First-principles data

| formula | space group | system | theory | remark | result | expt. |
|---|---|---|---|---|---|---|
| trivanadium tetrasulfide | P6_3/m | +0.8% uniaxial strain along [11-20] | r²SCAN | - | lattice constant c 3.239 Å; calculated density 4.019 g cm⁻³; ⟨dNN⟩ 2.334 Å; minimum distance from S to its nearest neighbors 2.315 Å; first-shell S bond distance (max.) 2.547 Å; mean transverse normal strain -0.199 % | unstrained V3S4 (P63/m): a = 9.118, c = 3.304 Å (295 K, diffraction) |
| SbScSe2Te | R3m | - | r²SCAN | - | directional harmonic mean hole mass ⟨1/mh*⟩⁻¹ 0.470 m_0 | - |
| CuMgNi | P3m1 | - | GGA-PBEsol | - | V/N 13.0 Å³/atom | - |
| CdO4Zn3 | P3m1 | - | PBE0@PBE | - | theoretical smallest valence-to-conduction band gap at the same k-point 2.299 eV | CdO4Zn3 (alloy, P63mc): band gap 2.46 eV (film, near-band-edge luminescence) |
| C3Ge3PbSi5 | P3m1 | - | r²SCAN | - | near-Fermi-level density of states (DOS, window half-width ≈ 0.4 eV) 0.251 states/eV per atom | - |
| MgTe3Zn2 | P3m1 | +1.6% biaxial strain in the (11-20) plane, other dimensions held | HSE06@PBE | - | theoretical energy gap 1.93 eV | - |
| HLaO2 | P2_1/m | -1.5% biaxial strain in the (001) plane | PET-MAD-S 1.6 (machine-learned potential) | - | E_strained − E_unstrained 2.509 meV/atom; avg. in-plane stress (+ = tension) -2.027 GPa | - |
| beta-Sn3N4 | P63/m | - | PET-OMAD-S (machine-learned potential) | without LO-TO splitting | highest-frequency Γ mode without LO–TO splitting 755 cm-1 | - |
| MoSi8TaW2 | P2/m | - | SCAN | - | theoretical energy gap 0.00 eV | - |
| AlBi4In3 | P3m1 | - | MACE-MPA-0+D3(BJ) (machine-learned potential) | - | formation energy 0.12 eV atom⁻¹ | - |
| CSn3 | P-4m2 | - | GGA-PBE | - | formation energy 0.66 eV atom⁻¹ | - |
| 3R-MoSSe | R3m | +2% biaxial strain in the (0001) plane, other dimensions held | GLLB-SC | - | me* 0.68 m_0 | - |